First-principles data

compound	space group	system	theory	remark	result	observed
C2 Si1 Zr1	R3m, No. 160	-	PET-OMat-S (machine-learned potential)	-	compression modulus 153 GPa	-
As1 Ga4 P2 Sb1	Pmm2, No. 25	(100) biaxial strain, ε = +1%	GGA-PBE	-	energy difference ΔE with respect to the unstrained lattice 1.907 meV atom⁻¹; mean biaxial stress (tension positive) 1.332 GPa	-
In2 S1 Se1	-	two-dimensional structure, +1% equibiaxial in-plane strain	LAK	doubtful	E_vac − E_CBM 4.5 eV	-
Al1 As2 B1	Cm, No. 8	-	rSCAN	-	DOS near EF (about ±0.2 eV) 0.104 states/eV per atom	-
WMoO6	P21	+3% uniaxial strain along [100]	GGA-PBEsol	-	energy difference ΔE with respect to the unstrained lattice 3.691 meV atom⁻¹; σ (uniaxial, tension positive) 2.836 GPa	-
ε-Cu3Sn	Pmmn, No. 59	(001) biaxial strain, ε = -1.2%	r2SCAN+rVV10	-	mean atomic volume 14 Å³/atom	unstrained Cu3Sn (Pmmn): volume = 14.05 Å³/atom (diffraction)
Mo1 W1	Cmmm, No. 65	(100) biaxial strain, ε = -1%	EAM (force field)	-	energy difference ΔE with respect to the unstrained lattice 5.317 meV atom⁻¹; mean biaxial stress (tension positive) -5.427 GPa	-
magnesium sulfide (MgS)	P6_3mc, No. 186	(0001) biaxial strain, ε = +1%	PET-OMat-S (machine-learned potential)	-	mean atomic volume 23 Å³/atom	unstrained MgS (Fm-3m): volume = 17.61 Å³/atom (diffraction)
Bi3 Sb1 Te6	R3m, No. 160	(0001) biaxial strain, ε = +2%	PBE+D3(BJ)	-	energy difference ΔE with respect to the unstrained lattice 5.085 meV atom⁻¹; mean biaxial stress (tension positive) 1.226 GPa	-
lead metastannate (PbSnO3)	Amm2, No. 38	-	r²SCAN	-	calculated E_gap 1.5 eV	PbSnO3 (Fd-3m): band gap = 2.8 eV (powder, UV-vis diffuse reflectance)
Li4AgCuAs2	R3m	-	LDA	-	calculated E_gap 0.0 eV	-
CaLaAuSi3	Amm2	-	PET-MAD-S 1.6 (machine-learned potential)	without LO-TO splitting	highest-frequency Γ mode without LO–TO splitting 433 cm^-1	-